orthorhombic LaTiNi in Pnma was studied in HSE12s, where its mean atomic volume equals 20.7 Å³/atom.
Within DFT (PBEsol), orthorhombic WP is found to have a mean atomic volume of 14.3 Å³/atom. Experiment gives it a volume of 14.39 Å³/atom (diffraction).
Within CHGNet 0.3.0 (machine-learned potential), cubic ZrB₁₂ in Fm3̄m is found to have a mean atomic volume of 7.8 Å³/atom. In experiments on it, the volume is 7.81 Å³/atom (140 K, diffraction).
Within DFT (PBEsol), B2 RhAl in Pm-3m (-1% biaxial strain in the (110) plane) is found to have a mean atomic volume of 13.1 Å³/atom.
Within r2SCAN meta-GGA, rutile VO2 in P42/mnm (-3% uniaxial strain along [110]) is found to have a mean atomic volume of 9.6 Å³/atom. In experiments on unstrained VO2 (P42/mnm), the volume is 9.77 Å³/atom (diffraction).
rhombohedral RbCeTe₂ in R3̄m was studied in PET-OMat-S (machine-learned potential), where its mean atomic volume equals 41.1 Å³/atom. As measured, it has a volume of 39.57 Å³/atom (diffraction).
Within DFT (PBEsol), trigonal IrCoCu₂Al₆ in P3m1 is found to have a mean atomic volume of 14.5 Å³/atom.
Within r2SCAN+rVV10+SOC, tetragonal CaH₂ in P4/nmm is found to have a mean atomic volume of 12.0 Å³/atom. As measured, CaH2 (Pnma) has a volume of 12.25 Å³/atom (150 K, diffraction).
Within SCAN+rVV10, hexagonal Na₃Ba₃Sb₂Bi in P6̄2m is found to have a mean atomic volume of 35.3 Å³/atom.
Within rev-vdW-DF2, Ge2TeSe in P4/mmm is found to have a mean atomic volume of 24.7 Å³/atom.
trigonal Zn₂Ga₂S₂Se₃ in P3̄m1 was studied in HSE06+D3(BJ), where its mean atomic volume equals 20.4 Å³/atom.
orthorhombic Ta₂NbIr₃Ga₃ in Amm2 (Amm2-ordered, unlike-pair fraction 0%) was studied in r2SCAN meta-GGA, where its mean atomic volume equals 15.5 Å³/atom.